DFT (r2SCAN) gives AgSnGaF6 (P312) (-2% biaxial strain in the (11-20) plane) a strain along the (11-20) plane normal of 4.017 %. DFT (LDA) predicts that intermetallic CuAg (No. 59) has a bulk modulus of 154 GPa. optB86b-vdW predicts that HfTi2B6 (P6/mmm) has a ΔH_f of -1.06 eV atom⁻¹. PBEsol+U gives BCuSSe (No. 9) a cell volume per atom of 15.3 Å^3/atom. GFN1-xTB (tight binding) predicts that zinc-blende gallium arsenide (shear strain of +0.75% between the [110] and [001] directions) (remark: without LO-TO splitting) has an ω_max(Γ) of 214 cm⁻¹. When unstrained GaAs (F-43m) is measured, the highest zone-centre phonon is 269.1 cm⁻¹ (polycrystal, 295 K, micro-Raman). DFT (r2SCAN) gives MgNbPt2 (P4/mmm) a cell parameter a of 2.878 angstrom, a lattice parameter c of 7.636 angstrom, a crystallographic density D_x of 13.32 g cm⁻³ and an avg. NN distance r_NN of 2.777 angstrom. HSE06+D3(BJ) gives akimotoite (magnesium metasilicate) a calculated min. direct gap of 8.393 eV. In experiments on MgSiO3 (enstatite, Pbca), the band gap is 8.8 eV (300 K, normal-incidence specular reflectance). HSE06+D3 predicts that zirconium titanium tin selenide (ZrTiSnSe6) (No. 156) (uniaxial strain ε = +1% along [0001]) has a calculated min. direct gap of 0.924 eV, an E_strain of 0.124 meV/atom and a uniaxial stress (+ tensile, − compressive) of 0.211 GPa. AM05 predicts that OSb2Sr2Zn2 (No. 194) has a calculated min. direct gap of 1.064 eV. DFT (r2SCAN) gives GeC (germanium carbide) (No. 166) ((0001)-plane biaxial strain: -0.5%) (remark: without LO-TO splitting) an ω_max(Γ) of 935 cm⁻¹. hybrid DFT (HSE06) predicts that intermetallic La2Cu2Al5Ga (No. 38) has a ΔH_f of -0.57 eV atom⁻¹. hybrid DFT (HSE06) predicts that SrSWO6 (P3) has a calculated band gap of 4.58 eV. DFT-PBEsol gives AsN2Ti3 (No. 194) (remark: without LO-TO splitting) an ω_max(Γ) of 550 cm⁻¹. DFT-PBEsol predicts that intermetallic MnGaSn (No. 107) (+1.5% equibiaxial strain in (001), other strain components zero) has a net magnetization of 0.00 μB per atom. rVV10 predicts that intermetallic TiRh4Al3 (No. 139) has an electronic DOS in a window of about ±0.2 eV centered on the Fermi energy of 0.679 states/eV per atom. hybrid DFT (HSE06) predicts that V8Pt (I4/mmm) has a cell volume per atom of 13.2 Å^3/atom. hybrid DFT (HSE06) gives indium aluminum arsenide (In3AlAs4) (No. 6) a cell volume per atom of 27.0 Å^3/atom. DFT-PBEsol gives CGe2Si5 (No. 121) a cell volume per atom of 17.6 Å^3/atom. DFT (LDA) gives CdSe3TeZn3 (No. 25) (uniaxial strain ε = +1.2% along [010]) an E_strain of 0.769 meV/atom and a uniaxial stress (+ tensile, − compressive) of 0.835 GPa. hybrid DFT (HSE06) predicts that Ga2In2N3Sb (No. 160) has a cell volume per atom of 17.2 Å^3/atom. SevenNet-l3i5 (machine-learned potential) gives Sb3SiTi2 (No. 115) an elastic stiffness constant C44 of 38.73 GPa, a Poisson's ratio (Hill) of 0.305, a polycrystalline longitudinal sound velocity of 4.598 km/s, a transverse wave speed c_T in a polycrystalline solid of 2.437 km/s and an elastic-constant Debye temperature T_D of 299.1 K. hybrid DFT (HSE06) predicts that V3Ag2 (Fmmm) has a cell volume per atom of 15.0 Å^3/atom. SevenNet-0 (machine-learned potential) predicts that scandium lead hafnium oxide (Sc2PbHfO6) (No. 146) has a bulk modulus of 137 GPa. DFT (LDA) gives rhombohedral antimony a cell volume per atom of 29.8 Å^3/atom. Experiment gives it a volume of 29.99 Å³/atom (78 K, diffraction).